Computed values

crystal  space group  case  theory  remark  mean atomic volume [A^3/atom]  measured
Ca₂ScTaO₆  R3̄  -  SevenNet-0 (machine-learned potential)  -  12.7  -
Ba₂SiSe₄  P2₁/m  -  SevenNet-l3i5 (machine-learned potential)  -  31.8  -
Sc₂Au₂CdCu  I4/mmm  -  PET-MAD-S 1.6 (machine-learned potential)  -  18.2  -
Tl₂AsBi  I4̄2d  -  PET-OMAD-S (machine-learned potential)  -  34.8  -
BaLaZn2Ga2  P-3m1  -  vdW-DF  -  27.5  -
LaPdSi  P6̄m2  -  BEEF-vdW  -  22.7  -
Ta₂MnFeRu₄  I4/mmm  -  HSE06  -  14.6  -
CaCoMnGe₂  I4̄m2  +1.5% biaxial strain in the (001) plane  r²SCAN  -  18.0  -
YPdZnGa₂  I4̄m2  -  LDA  -  17.2  -
Mg₄CuGa  I422  +3% biaxial strain in the (100) plane  r²SCAN  -  19.3  -
BAl6Sb3As4  C2/m  -  HSE06  -  19.5  -
SrGaAlS₄  P4/nbm  -  mBEEF  -  24.0  -
Be4CdZn3S8  P3m1  -  PBEsol  -  17.2  -
Tl₂BiOF₅  I4mm  -  SevenNet-0 (machine-learned potential)  -  21.3  -
WRu2Ni  I4/mmm  -  HISS  doubtful: it relaxed to a cell whose proportions differ from the given one's by over 8%  13.1  -
AuInTe₂  P1  +1.6% biaxial strain in the (001) plane  r2SCAN+SOC  -  33.1  -
Rb₂YScSe₂S₂  P2/m  -  LDA  -  25.7  -
SrZnCdF₆  P312  -  PBEsol  -  15.3  -
ScGaZnO₄  R3m  -0.75% biaxial strain in the (0001) plane  MS-PBEl  -  11.5  -
CuZn2GaS4  I-42m  -  r2SCAN+D3(BJ)  -  18.8  volume 19.03 Å³/atom (299 K, diffraction)
Cu2SnS3  Cc  -  HISS  -  20.1  volume 20.06 Å³/atom (293 K, diffraction)
CaAlAsO  P6₃mc  -  r²SCAN  -  18.6  -
CS₁₄  R3̄m  at 3 GPa  vdW-DF-cx  -  21.1  CS14 (R-3m) at ambient pressure: volume 25.30 Å³/atom (diffraction)
CuInSb  P3m1  -  OFR2  -  22.0  -